First-principles data

1. Al$_2$NP [#156]: DFT-PBE cell length a 3.489 Å, lattice constant c 5.794 Å, mass density 2.690 g cm⁻³, average nearest-neighbor distance 2.038 Å, minimum distance from Al to its nearest neighbors 1.911 Å, largest Al–ligand distance in the first coordination shell 2.073 Å
2. SnGe$_5$Se$_2$Te$_4$ [#8], uniaxial strain ε = +2% along [001]: DFT-PBE cell length a 14.00 Å, b 4.187 Å, lattice constant c 12.33 Å, mass density 5.708 g cm⁻³, average nearest-neighbor distance 2.760 Å, minimum distance from Sn to its nearest neighbors 2.846 Å
3. Mg$_3$NiGa$_9$Si$_5$ [#189]: DFT-PBE cell length a 6.817 Å, lattice constant c 7.815 Å
4. AgCuO [#67]: DFT-PBEsol cell length a 5.931 Å, mass density 7.088 g cm⁻³, average nearest-neighbor distance 1.907 Å, minimum distance from Cu to its nearest neighbors 1.810 Å, largest Cu–ligand distance in the first coordination shell 1.810 Å
5. Hf$_3$Nb$_3$C$_4$ [#156], under 2.5 GPa: DFT-r2SCAN cell length a 3.217 Å, lattice constant c 15.69 Å, mass density 10.19 g cm⁻³, average nearest-neighbor distance 2.197 Å, minimum distance from C to its nearest neighbors 2.141 Å, largest C–ligand distance in the first coordination shell 2.328 Å
6. rock-salt BaSe [#225], under 0.5 GPa: DFT-r2SCAN cell length a 6.644 Å, mass density 4.898 g cm⁻³, average nearest-neighbor distance 3.322 Å, minimum distance from Ba to its nearest neighbors 3.322 Å, largest Ba–ligand distance in the first coordination shell 3.322 Å, dilatation ΔV/V -1.253 % [observed: BaSe (B1, Fm-3m) at ambient pressure: density = 5.02 g/cm³; BaSe (Fm-3m) at ambient pressure: a = 6.59 Å (powder, X-ray diffraction)]
7. ordered Rb$_{0.6}$Na$_{0.4}$Br [#139], under 2 GPa: DFT-PBE cell length a 4.589 Å, lattice constant c 31.89 Å, mass density 3.470 g cm⁻³, average nearest-neighbor distance 3.110 Å, minimum distance from Na to its nearest neighbors 2.981 Å, largest Na–ligand distance in the first coordination shell 3.247 Å
8. SnMoTe$_4$ [#156], under 4 GPa: rev-vdW-DF2 cell length a 3.578 Å, lattice constant c 13.88 Å, mass density 7.827 g cm⁻³, average nearest-neighbor distance 2.879 Å, mean bond length between the Te site and its 3 nearest neighbours 2.881 Å
9. Sc$_2$Ge$_2$Te$_5$ [#164]: rev-vdW-DF2 cell length a 4.169 Å, lattice constant c 17.06 Å, mass density 5.646 g cm⁻³, average nearest-neighbor distance 2.917 Å
10. ordered CdS$_{0.2}$Se$_{0.4}$Te$_{0.4}$ [#160], uniaxial strain ε = +1% along [0001]: DFT-PBE cell length a 4.453 Å, lattice constant c 55.29 Å, mass density 5.286 g cm⁻³, average nearest-neighbor distance 2.693 Å, minimum distance from Se to its nearest neighbors 2.685 Å, largest Se–ligand distance in the first coordination shell 2.716 Å
11. TiWO$_5$ [#38], uniaxial strain ε = +3% along [001]: DFT-PBE cell length a 3.774 Å, b 3.767 Å, lattice constant c 13.23 Å, mass density 5.503 g cm⁻³, average nearest-neighbor distance 1.885 Å, minimum distance from O to its nearest neighbors 1.803 Å
12. NbWMo$_2$S$_8$ [#25], uniaxial strain ε = -2% along [010]: rev-vdW-DF2 cell length a 3.214 Å, b 11.93 Å, lattice constant c 5.569 Å, mass density 5.639 g cm⁻³, average nearest-neighbor distance 2.417 Å, minimum distance from Nb to its nearest neighbors 2.442 Å
13. BiSb3SeTe5 [R3m], -1% biaxial strain in the (0001) plane: PBE+D3(BJ) cell length a 4.215 Å, lattice constant c 59.98 Å, mass density 6.969 g cm⁻³, average nearest-neighbor distance 3.016 Å, minimum distance from Te to its nearest neighbors 2.989 Å, largest Te–ligand distance in the first coordination shell 3.220 Å
14. fluorite-type PtAl$_2$: DFT-r2SCAN cell length a 5.901 Å, mass density 8.049 g cm⁻³, average nearest-neighbor distance 2.555 Å [observed: a = 5.922 Å (cubic), density = 7.963 g/cm³ (X-ray)]
15. 2H-BaMnO$_3$ [#194], -1.5% (0001) biaxial strain: DFT-PBEsol cell length a 5.577 Å, lattice constant c 4.886 Å, mass density 6.063 g cm⁻³, average nearest-neighbor distance 2.083 Å, minimum distance from Mn to its nearest neighbors 1.905 Å, largest Mn–ligand distance in the first coordination shell 1.905 Å [observed: unstrained BaMnO3 (P63/mmc): a = 5.7, c = 4.816 Å (295 K, powder X-ray diffraction); unstrained BaMnO3 (β, hexagonal, P63/mmc): density = 6.11 g/cm³ (X-ray density)]
16. SnGe2SeTe2 [P-3m1]: DFT-r2SCAN cell length a 4.227 Å, lattice constant c 10.39 Å, mass density 6.178 g cm⁻³, average nearest-neighbor distance 2.951 Å